CoBiS (Pmn2_1), (010) biaxial strain, ε = +1.5%
functional: r²SCAN
remark: without LO-TO splitting
highest zone-center phonon frequency: 310 cm-1

HfNb3AuIn (P1)
functional: r²SCAN
density: 11.28 g/cm³
mean distance to the nearest neighbour: 2.849 Å
lattice constant a: 5.732 Å
lattice constant b: 5.739 Å
lattice constant c: 7.263 Å
mean distance from the Au site to its 14 nearest neighbours: 3.120 Å

RbKLi2Se2 (P4mm)
functional: r²SCAN
volume: 25.5 Å³/atom

Ag2HgGeTe4 (I-4)
functional: GGA-PBEsol
remark: without LO-TO splitting
highest zone-center phonon frequency: 206 cm-1

zincblende SiGe, (110) biaxial strain, ε = +2.4%
functional: HSE06
calculated band gap: 0.99 eV
lab value: Si0.5Ge0.5 (alloy, amorphous): optical gap 1.45 eV (film, hydrogenated a-Si,Ge:H, about 50 at.% Ge, glow discharge, Tauc plot)

ScPS4 (P-1)
functional: r2SCAN+D3(BJ)
formation energy: -1.18 eV/atom

YPtP2 (I-4m2)
functional: SOGGA11
density of states within about 0.2 eV of the Fermi level: 0.314 states/eV per atom
mean Fermi velocity: 6.628 10⁵ m/s
Drude plasma energy (mean over directions): 4.572 eV
Drude plasma energy (in the basal plane): 4.420 eV
Drude plasma energy (along c): 4.863 eV
resistivity times mean free path, ρλ (mean over directions): 16.78 10⁻¹⁶ Ω m²

ScSb2 (I4/mcm)
functional: LDA
density of states within about 0.2 eV of the Fermi level: 0.741 states/eV per atom

CsLiTeCl6 (P312), at 6 GPa
functional: LDA
volume: 23.8 Å³/atom

Hf4N (Pm-3m), uniaxial [001] strain of -2.25%
functional: HSE06
remark: without LO-TO splitting
highest zone-center phonon frequency: 528 cm-1

Hg3Zn3Se4Te2 (Cm), at 1 GPa
functional: r2SCAN+D3(BJ)
volume: 27.0 Å³/atom

Li2CdSiSe4 (I-4), uniaxial [100] strain of -1.6%
functional: r2SCAN50
calculated smallest direct gap: 5.890 eV

MnRuZn4 (P4/mmm)
functional: HSE06
remark: doubtful: the cell isn't fully relaxed
formation energy: -0.02 eV/atom

Ga5PN3Sb (Imm2)
functional: PET-OMat-S (machine-learned potential)
remark: doubtful: it relaxed to a cell whose proportions differ from the given one's by over 8%
formation energy: -0.14 eV/atom

Ga3Al2P4Sb (R3m)
functional: r²SCAN
volume: 21.9 Å³/atom

RbVCl3 (P6_3/mmc), keeping the CsVCl3 lattice
functional: HSE06
calculated band gap: 3.25 eV

Cs2Li2SnO4 (C2/m), keeping the Rb2Li2SnO4 lattice
functional: r²SCAN
lowest optical phonon at the zone centre (negative if imaginary): 73.05 cm⁻¹
mean electronic relative permittivity: 3.837
long-wavelength refractive index (mean over directions): 1.959

AgHg2GaS4 (I-42m)
functional: LDA
elastic constant C44: 25.79 GPa
highest zone-centre vibration of the computed cell: 339.6 cm⁻¹
Poisson's ratio (Hill average): 0.379
longitudinal speed of sound in a polycrystal: 3.848 km/s
transverse speed of sound in a polycrystal: 1.701 km/s
elastic Debye temperature: 202.3 K

CaInO2I (C2/m)
functional: GGA-PBEsol
static dielectric constant: 10.4

GaScAl2N4 (Cm)
functional: r²SCAN
mean electron effective mass: 0.56 m_e

B1 CsF, uniaxial [001] strain of +1.6%
functional: GGA-PBEsol
remark: without LO-TO splitting
highest zone-center phonon frequency: 122 cm-1
lab value: CsF (Fm-3m): highest zone-centre phonon 127 cm⁻¹ (film, far-infrared transmission)

alpha′-Ga2S3 (Cc), (001) biaxial strain, ε = -1.2%
functional: r²SCAN
remark: without LO-TO splitting
highest zone-center phonon frequency: 408 cm-1
lab value: unstrained Ga2S3 (Cc): highest zone-centre phonon 407 cm⁻¹ (powder, Raman scattering)

wurtzite BN, uniaxial [1-100] strain of -1.2%
functional: BLYP
energy relative to the unstrained cell: 2.533 meV/atom
uniaxial stress, positive in tension: -11.02 GPa

Mg3CdSe4 (P-43m)
functional: r²SCAN
shear modulus (Hill average): 17.18 GPa
Young's modulus (Hill average): 46.32 GPa
highest zone-centre vibration of the computed cell: 303.0 cm⁻¹
energy of mixing from MgSe and CdSe in the F-43m structure: 0.835 meV/atom
Poisson's ratio (Hill average): 0.348
longitudinal speed of sound in a polycrystal: 4.357 km/s

Hf4InC2As (P-6m2)
functional: LDA
formation energy: -0.93 eV/atom

Sc2AuIn (P4/mmm)
functional: BLYP
elastic constant C33: 91.80 GPa
elastic constant C44: 37.42 GPa
Poisson's ratio (Hill average): 0.320
longitudinal speed of sound in a polycrystal: 3.854 km/s
transverse speed of sound in a polycrystal: 1.984 km/s
elastic Debye temperature: 235.6 K

Mg2Ti3Ag (P4/mmm)
functional: PET-OMat-S (machine-learned potential)
formation energy: 0.21 eV/atom

Pb3Si5 (Cm)
functional: HSE06
calculated band gap: 0.00 eV

ThSeF2 (Pmmn), keeping the ThSF2 lattice
functional: r²SCAN
remark: without LO-TO splitting
highest zone-center phonon frequency: 424 cm-1

Nb3W (Pm-3n), [001]–[110] shear strain: +2.25%
functional: HSE06
calculated band gap: 0.00 eV

Rb2HfBr6 (Fm-3m)
functional: HSE06
formation energy: -1.86 eV/atom

TaWS3Te (P3m1), uniaxial [1-100] strain of +3%
functional: r²SCAN
density of states within about 0.2 eV of the Fermi level: 0.430 states/eV per atom